First-principles data

Calculations on Sr$_2$Lu$_2$O$_5$ (P4/mmm, no. 123) with DFT-r2SCAN (remark: doubtful) yield a reciprocal of the direction-averaged inverse hole effective mass of 1.605 m_e.

With AM05, we obtain for Cs$_2$InSb (P2$_1$/m, no. 11) (uniaxially strained by +0.5% along [010]) a reciprocal of the direction-averaged inverse hole effective mass of 0.968 m_e, an E$_{strain}$ of 0.094 meV per atom and a longitudinal stress in uniaxial tension (+) or compression (−) of 0.122 GPa.

Calculations on Sr$_2$MgH$_6$ (P$\bar{3}$m1, no. 164) (uniaxially strained by -1% along [11$\bar{2}$0]) with vdW-DF-cx (remark: doubtful) yield a reciprocal of the direction-averaged inverse hole effective mass of 0.781 m_e.

Calculations on Al4BP5 (R3m) with DFT-PBEsol yield a reciprocal of the direction-averaged inverse hole effective mass of 0.337 m_e.

In the lab, CuMnO2 (P-1) shows an ordered moment of 3.05 μB (triclinic, magnetically ordered, powder, for Mn, earlier neutron diffraction). With DFT-r2SCAN, we obtain for CuMnO$_2$ (P$\bar{1}$, no. 2) a reciprocal of the direction-averaged inverse hole effective mass of 2.048 m_e and a largest single-site spin moment (m$_{max}$) of 3.699 Bohr magnetons.

Calculations on C$_2$H$_{12}$F$_6$N$_6$Ti (C2/m, no. 12) (+1.2% biaxial strain parallel to (001)) with rVV10 (remark: doubtful) yield a reciprocal of the direction-averaged inverse hole effective mass of 2.278 m_e.

Calculations on CaPb$_2$Te$_3$ (Immm, no. 71) (in the CaSn$_2$Te$_3$ lattice) with TASK yield a reciprocal of the direction-averaged inverse hole effective mass of 0.181 m_e.

Calculations on LuBiH$_2$O$_2$S$_2$ (Pm, no. 6) with DFT-r2SCAN (remark: doubtful) yield a reciprocal of the direction-averaged inverse hole effective mass of 0.361 m_e.

Calculations on SrZrTeO6 (P312) (at 6 GPa) with DFT-r2SCAN (remark: doubtful) yield a reciprocal of the direction-averaged inverse hole effective mass of 5.950 m_e.

With DFT-PBEsol, we obtain for GaVO4 (Pnc2) (remark: doubtful) a reciprocal of the direction-averaged inverse hole effective mass of 2.489 m_e.

Calculations on C$_{10}$H$_{12}$P$_2$O$_4$ (P$\bar{1}$, no. 2) (at 2 GPa) with r2SCAN+D3(BJ) yield a reciprocal of the direction-averaged inverse hole effective mass of 1.705 m_e.

Calculations on Pb4CdS2Se3 (R3m) (at 2 GPa) with DFT-PBEsol (remark: doubtful: the gap is so narrow that the bands may be inverted) yield a reciprocal of the direction-averaged inverse hole effective mass of 0.190 m_e.

Experimentally, unstrained TiO2 (anatase, I41/amd) has a hole mass of 0.8 m_e. With DFT-r2SCAN, we obtain for TiO$_2$(B) (uniaxially strained by +1% along [100], zero transverse strain) (remark: doubtful) a reciprocal of the direction-averaged inverse hole effective mass of 3.914 m_e.

With mBEEF, we obtain for CaOF (C2/m, no. 12) (+3.6% biaxial strain parallel to (001)) (remark: doubtful) a reciprocal of the direction-averaged inverse hole effective mass of 7.399 m_e.

With GLLB-SC, we obtain for NiAs-type MgTe (P63/mmc) (-1% uniaxial strain along [1-100]) a reciprocal of the direction-averaged inverse hole effective mass of 0.452 m_e.

Calculations on C8H4I2O2 (C2/c) with r2SCAN+D3(BJ)-ATM (remark: doubtful) yield a reciprocal of the direction-averaged inverse hole effective mass of 4.597 m_e.